First-principles data

According to PBEsol, strontium nickelate (space group P63mc) has a static k value of 18.4. At the PBEsol level, GaAlB2N4 (space group Amm2) shows a static k value of 10.5. At the PBEsol level, Ca2ThTe3S (space group Amm2) shows a static k value of 13.3. In experiments on BiSbO4 (C2/c), the static permittivity is 20.1 (powder, dielectric measurement at 1 MHz). At the r2SCAN level, bismuth antimonate (space group P1) shows a static k value of 23.1. At the r2SCAN level, Mg2ZnCdO4 (space group I-4) shows a static k value of 7.4. As measured, Ti0.5Si0.5O2 (alloy) has a static permittivity of 23 (sol-gel film calcined at 600 C, 0.5 kHz to 13 MHz, approximate). According to PBEsol, titanium orthosilicate (space group Pnc2) has a static k value of 26.0. According to PBEsol, CdAl2O4 (space group P-42m) has a static k value of 6.7. At the PBEsol level, ordered Mg0.5Zn0.5S (space group I-42d) shows a static k value of 7.8.